Simulation summary

Calculations on cubic Li₂AgAl [F4̄3m] with r2SCAN yield an atomic volume of 15.4 Å^3/atom. Experiment gives Li2AgAl (F-43m) a volume of 16.00 Å³/atom (diffraction). With r2SCAN+U, we obtain for MnO2 [Fd-3m] an atomic volume of 10.9 Å^3/atom. Measurements on MnO2 (P42/mnm) find a volume of 9.25 Å³/atom (diffraction).